[HSE06] barium molybdenum oxide (Ba3Mo2O8) (No. 5): calculated minimum direct band gap = 2.12 eV
[r2SCAN] rhodium sesquioxide(II): average Bader volume per Rh atom = 11.7 Å3, average Bader volume per O atom = 9.1 Å3
[r2SCAN+rVV10] potassium strontium yttrium bromide (KSr2YBr8) (No. 10): average QTAIM charge of K = 0.85 e, average QTAIM charge of Sr = 1.60 e, average QTAIM charge of Y = 2.12 e, average QTAIM charge of Br = -0.77 e
[r2SCAN] praseodymium promethium vanadium oxide (PrPmV2O8) (No. 119): basal-plane hole effective mass = 3.4 mₑ, hole effective mass along the c axis = 7.2 mₑ
[r2SCAN+U] LiCeP4O12 (C2/c): average volume per atom = 13 Å³ per atom; vs observed: volume = 12.89 Å³/atom (298 K, diffraction)
[r2SCAN] intermetallic MnCu14Au (No. 38): formation energy from the elements = 0.0 eV/atom
[r2SCAN] Y5O4(TeO3)2Br3 (No. 12): average Bader volume per Y atom = 13.0 Å3, average Bader volume per Te atom = 18.4 Å3, average Bader volume per Br atom = 35.0 Å3, average Bader volume per O atom = 14.2 Å3
[r2SCAN+rVV10] C14H9ClN2O2S (No. 2): effective electron mass m*e (∥ [111]) = 7.3 mₑ, effective electron mass along a direction 5° from [010] = 12 mₑ
[r2SCAN] ordered Sr0.5Ca0.5Au2Zn (No. 166): Ca quadrupolar coupling magnitude = 1.40 MHz, highest ν_NQR(Ca) = 0.300 MHz, electric field gradient Vzz at Zn = 6.81 ×10²¹ V/m², ηQ(Zn) = 0.00, Zn quadrupolar coupling magnitude = 20.1 MHz, highest ν_NQR(Zn) = 6.02 MHz
[r2SCAN+rVV10] bismuth scandium sulfide (BiScS2) (No. 13): ε″ (interband, 0.5 eV) = 0.32, ε″ (interband, 0.75 eV) = 0.15, ε″ (interband, 1 eV) = 0.46, ε″ (interband, 1.25 eV) = 1.9, ε″ (interband, 1.5 eV) = 3.0, ε″ (interband, 2 eV) = 7.7
[r2SCAN] ScNbNi6 (Pmm2) (remark: metallic, and in good metals electrons carry most of the heat): Pugh ratio (K/G) = 2.52, longitudinal acoustic velocity = 5.92 km s⁻¹, transverse sound velocity = 3.02 km s⁻¹, mean acoustic wave velocity = 3.38 km s⁻¹, Debye temperature TD = 436 K, minimum lattice thermal conductivity κ_min = 1.3 W/m-K
[r2SCAN+rVV10] Rb2HfBr5F (No. 107): 4p orbital population per Rb atom (occupied states) = 6.0, centroid of the occupied Rb 4p PDOS (E_VBM = 0) = -9.48 eV, 5d orbital population per Hf atom (occupied states) = 2.0, centroid of the occupied Hf 5d PDOS (E_VBM = 0) = -2.81 eV, 4p orbital population per Br atom (occupied states) = 5.5, centroid of the occupied Br 4p PDOS (E_VBM = 0) = -1.52 eV
[r2SCAN] bismuth magnesium oxide (Bi2MgO4) (No. 135): calculated minimum direct band gap = 2.79 eV, calculated SOC-corrected band gap = 2.66 eV
[r2SCAN] intermetallic Ca4MgPd5 (No. 123): worst-axis ρ0λ = 20.7 ×10⁻¹⁶ Ω m²
[r2SCAN] intermetallic Mg14FeSn (No. 38): average volume per atom = 22 Å³ per atom
[r2SCAN] intermetallic Li5Au2Tl (No. 139): worst-axis ρ0λ = 13.8 ×10⁻¹⁶ Ω m²